DFT results

[HSE06] LiCaCuSn2Te4 (space group R3m, no. 160): volume = 28.8 Å³ per atom
[HSE06+D3] SmSbOSe2 (space group Pnma, no. 62): volume = 22.1 Å³ per atom
[r2SCAN] Co5CdIn10 (space group P2/m, no. 10): volume = 19.7 Å³ per atom
[r²SCAN+rVV10] Ca2MgBi2 (space group Pm): volume = 30.7 Å³ per atom
[r2SCAN] LaTa2O6 (space group P4/mmm, no. 123): volume = 13.9 Å³ per atom
[r2SCAN] Li2Ta2TeSe3 (space group P3m1, no. 156): volume = 19.1 Å³ per atom
[r²SCAN+D4] SeOClF (space group P2_1, no. 4): volume = 19.8 Å³ per atom
[r²SCAN+rVV10] PbPtS (space group P2_13, no. 198): volume = 20.2 Å³ per atom
[r²SCAN+rVV10] Zn2InPSe2 (space group R3m, no. 160): volume = 23.6 Å³ per atom
[r²SCAN+rVV10] Ba3Pt (space group P-3m1, no. 164): volume = 49.4 Å³ per atom
[r2SCAN] wurtzite cobalt monoxide: volume = 11.5 Å³ per atom [experimental value: CoO (Fm-3m): volume = 9.68 Å³/atom (diffraction)]
[r2SCAN] NaGaAlSnAs3 (space group R3m, no. 160): volume = 25.9 Å³ per atom